| Crystal | Symmetry | Theory | net magnetic moment μ [μB per atom] | measured |
|---|---|---|---|---|
| KCr2O4 | Pnma, no. 62 | r2SCAN | 0.71 | - |
| Fe3Sn | Fm-3m, no. 225 | WC | 1.52 | Fe3Sn (P63/mmc): net moment = 1.7 μB/atom (at 2 K, by SQUID magnetometry, on a single crystal) |
| Fe4PtPdNi2 | Pmm2, no. 25 | PBEsol | 1.62 | - |
| G-phase Zr6Co7Al16 | - | PBE | 0.07 | - |